At the EAM (force field) level, TaW3Mo3 (Cm) shows a lowest optical phonon at the zone centre (negative if imaginary) of 88.48 cm⁻¹. According to PBE, hexagonal-diamond germanium (P6₃/mmc, #194) (+2.4% biaxial strain in the (0001) plane, other dimensions held) (remark: without LO-TO splitting) has a highest zone-center phonon frequency of 269 cm-1. Experiment gives unstrained Ge (4-layer polytype, P63/mmc) a highest zone-centre phonon of 299 cm⁻¹ (powder, Raman). At the PET-OMAD-S+D3(BJ) (machine-learned potential) level, AlBNAs (P-6m2) shows a volume of 14.7 Å³/atom. At the PW91 level, a 2D slab of H₂MnO₂ (-1% biaxial strain in its plane) shows a net magnetic moment of 1.00 μB/atom. According to SevenNet-0 (machine-learned potential), InAlO₃ (R3c, #161) has a shear modulus (Hill average) of 81.35 GPa, a Young's modulus (Hill average) of 208.9 GPa, an elastic constant C11 of 325.5 GPa, an elastic constant C12 of 140.5 GPa, an elastic constant C13 of 86.80 GPa and an elastic constant C33 of 218.6 GPa. At the MACE-MPA-0 (machine-learned potential) level, YSc₂In₂N₅ (Cm, #8) shows a bulk modulus of 165 GPa. At the MACE-MPA-0 (machine-learned potential) level, Mg₂CdZnO₄ (C2/m, #12) shows a shear modulus (Hill average) of 66.85 GPa, a Young's modulus (Hill average) of 173.5 GPa, a highest zone-centre vibration of the computed cell of 574.5 cm⁻¹, an energy relative to the R-3m order of 11.98 meV/atom, a Poisson's ratio (Hill average) of 0.297 and a longitudinal speed of sound in a polycrystal of 6.438 km/s. According to r2SCAN, wurtzite indium monoantimonide (P6₃mc, #186) (started as Cmc21) has a volume of 35.3 Å³/atom. Measurements on InSb (F-43m) find a volume of 34.12 Å³/atom (diffraction). According to PBEsol, MgCdSn₂O₆ (R3, #146) (at 5 GPa) has a mean electron effective mass of 0.23 m_e. At the r2SCAN level, LaNi2Ge2 (I4/mmm) (+1% uniaxial strain along [001]) shows a density of states within about 0.2 eV of the Fermi level of 0.762 states/eV per atom, an energy relative to the unstrained cell of 0.575 meV/atom and a uniaxial stress, positive in tension of 0.888 GPa. According to PBE, Ta₂WGe₃ (Cmcm, #63) has a density of states within about 0.4 eV of the Fermi level of 0.652 states/eV per atom. At the r2SCAN level, ordered Ta₀.₂Nb₀.₈N (Amm2, #38) shows a density of states within about 0.2 eV of the Fermi level of 0.073 states/eV per atom. At the MACE-MPA-0 (machine-learned potential) level, Ba₄PbSn₅O₁₅ (P4/mmm, #123) shows a volume of 14.5 Å³/atom. At the PBE level, InGaAl₂O₆ (Cm, #8) shows a mean electron effective mass of 0.30 m_e. At the PBEsol level, Ga₆SbBi₅ (Cm, #8) (-4.5% uniaxial strain along [010]) (remark: doubtful) shows an energy relative to the unstrained cell of 12.87 meV/atom. According to PBEsol, Co3Ni3Sn4S4 (Cm) (+0.8% biaxial strain in the (001) plane) has a longest distance from Ni to its first shell of neighbours of 2.182 Å and a strain normal to the (001) plane of -0.746 %. According to GFN1-xTB (tight binding), ordered Ge₀.₂₅Si₀.₇₅ (P3m1, #156) (remark: without LO-TO splitting) has a highest zone-center phonon frequency of 445 cm-1. Experimentally, Ge0.25Si0.75 (diamond-type random alloy, Fd-3m) has a highest zone-centre phonon of 502 cm⁻¹ (film, 300 K, Raman scattering). At the LDA level, a 2D slab of ordered Hf₀.₅Zr₀.₅Se₂ shows an ionization energy of 5.67 eV. At the PET-OMat-S (machine-learned potential) level, CuCo₂AlO₄ (C2/m, #12) (+1% biaxial strain in the (001) plane) shows a volume of 10.3 Å³/atom. According to GW (G0W0@PBE), YGaAl₂N₄ (P3m1, #156) (-2% uniaxial strain along [0001]) has a theoretical smallest direct gap of 3.602 eV. At the PBE level, FeB-type TiSi (Pnma) (-1.2% uniaxial strain along [010]) shows a longest distance from Si to its first shell of neighbours of 2.782 Å and a mean transverse strain of 0.363 %. At the SevenNet-l3i5 (machine-learned potential) level, Hg₂Zn₅S₆Te (R3m, #160) (-2% biaxial strain in the (0001) plane) shows an energy relative to the unstrained cell of 5.841 meV/atom and a mean in-plane stress, positive in tension of -2.051 GPa. At the PBE level, Y2TaNbO8 (Immm) shows a mean electron effective mass of 1.14 m_e. According to MACE-MPA-0 (machine-learned potential), BaSrHf₂O₆ (Fm3̄m, #225) (remark: without LO-TO splitting) has a highest zone-center phonon frequency of 794 cm-1.